o-LuFeO3 / DFT-PBEsol / volume 10.7 Å³ per atom; vs experimental value: volume 10.94 Å³/atom (diffraction)
half-Heusler lithium zinc phosphide / SCAN / volume 15.3 Å³ per atom; vs experimental value: volume 16.08 Å³/atom (diffraction)
HoMnO3 (holmium manganite) [P63cm, hexagonal] / rev-vdW-DF2 / volume 12.2 Å³ per atom; vs experimental value: volume 12.43 Å³/atom (diffraction)
Ni3Si [Pm-3m] / rev-vdW-DF2 / volume 10.6 Å³ per atom